{"formula": "MnCaF₆", "sg": "Fm3̄m, #225", "xc": "GW (G₀W₀@HSE06)", "calculated widest DOS gap near the Fermi level EF [eV]": 8.225, "calculated HOMO-LUMO gap [eV]": 8.225}
{"formula": "SnCl2", "sg": "C2/m", "xc": "r2SCAN+rVV10", "calculated widest DOS gap near the Fermi level EF [eV]": 2.253, "calculated HOMO-LUMO gap [eV]": 2.253, "experiment": "SnCl2 (Pnma): band gap 3.9 eV (300 K, diffuse reflectance)"}
{"formula": "CdAg₃RbC₆N₆", "sg": "P312, #149", "case": "neutral nitrogen vacancy, calculated in a cell of 34 atoms", "xc": "DD-RSH-CAM", "remark": "doubtful", "calculated widest DOS gap near the Fermi level EF [eV]": 3.659}
{"formula": "Zn₂Hg₂Cd₃S₇", "sg": "R3m, #160", "case": "sulfur-site phosphorus (next to 3 Cd and 1 Hg), 14.3% P substitution", "xc": "HSE06", "remark": "doubtful", "calculated widest DOS gap near the Fermi level EF [eV]": 0.524}